Calculated properties

Calculations on Au2ZnSiS4 (Pmn2_1) with DD-PBE0+SOC yield a calculated direct band gap of 2.493 eV.

With DD-r2SCANH, we obtain for SrAg2S2 (P-3m1) a calculated direct band gap of 2.241 eV.

Calculations on Ag2ZrCl6 (R-3) (+2% biaxial strain in the (0001) plane, other dimensions held) with M08-SO yield a calculated direct band gap of 7.166 eV.

Calculations on Sr2HgMoO6 (I4/m) with TASK yield a calculated direct band gap of 2.223 eV.

With hybrid DFT (HSE06), we obtain for KGaSi (P-6m2) a calculated direct band gap of 0.981 eV.

With DFT-PBEsol, we obtain for MgZn2O3 (I4/mmm) (+1.6% isotropic strain within the (001) plane) a calculated direct band gap of 2.536 eV. In experiments on MgZn2O3 (alloy, P63mc), the band gap is 3.99 eV (film, optical transmission).

With DD-r2SCANH, we obtain for Ga3AlP2As2 (R3m) (+2% isotropic strain within the (11-20) plane) a calculated direct band gap of 1.792 eV.

Calculations on CuCNSe (P6_3mc) (at the lattice parameters of CuCNS) with RS-DDH yield a calculated direct band gap of 3.407 eV.

With TASK, we obtain for NaAgTe (Cmme) a calculated direct band gap of 3.608 eV.

Calculations on Ba2CaH6 (Fm-3m) with DFT (r2SCAN) yield a calculated direct band gap of 2.807 eV.

Calculations on In2SeBr4 (I4/mmm) with DD-r2SCANH yield a calculated direct band gap of 2.973 eV.

With r2SCANh, we obtain for double perovskite LiLa2NbO6 ([001], [010] shear strain component = +1.5%) a calculated direct band gap of 5.018 eV.

With hybrid DFT (HSE06), we obtain for Cu3TaS2Te2 (Cmm2) (under uniaxial strain of -3% in the [010] direction) a calculated direct band gap of 2.285 eV.

Calculations on AgZnInS3 (Cm) with sX-LDA yield a calculated direct band gap of 1.318 eV.

Calculations on MgCd2Zn4O7 (Cm) ((001) biaxial strain, ε∥ = +1%, ε⊥ = 0) with DFT (r2SCAN) yield a calculated direct band gap of 1.345 eV.

Calculations on CsAcSe2 (P6_3/mmc) (+1.6% isotropic strain within the (11-20) plane) with DFT (r2SCAN) yield a calculated direct band gap of 2.972 eV.

With HSEsol, we obtain for KIF2 (P63/mmc) (+1.5% biaxial strain in the (10-10) plane) a calculated direct band gap of 2.859 eV, a strain energy Es of 1.085 meV atom⁻¹ and an average in-plane stress (tensile positive) of 0.454 GPa.

Calculations on K2Li4BiSb (Pmm2) with WC yield a calculated direct band gap of 0.552 eV.

Calculations on Mg2AgGaTe4 (I-42m) with TM yield a calculated direct band gap of 1.562 eV.

Calculations on Li2BaAsP (I4mm) with M11 yield a calculated direct band gap of 5.193 eV.

Calculations on Pb4Se2STe (Cm) (+2% [001] uniaxial strain, lateral dimensions fixed) with hybrid DFT (HSE06) yield a calculated direct band gap of 1.072 eV.

With BLYP, we obtain for RbCdSbBr3Cl3 (P1) (under uniaxial strain of -1.6% in the [100] direction) a calculated direct band gap of 3.080 eV.

With rMGGAC, we obtain for diphosphorus triselenide (P2Se3) (P-3m1) a calculated direct band gap of 0.450 eV.

Calculations on aluminum telluride (Al2Te3) (P3m1) with DD-RSH-CAM yield a calculated direct band gap of 1.655 eV. In experiments on Al2Te3 (hexagonal, P63mc), the band gap is 2.3 eV.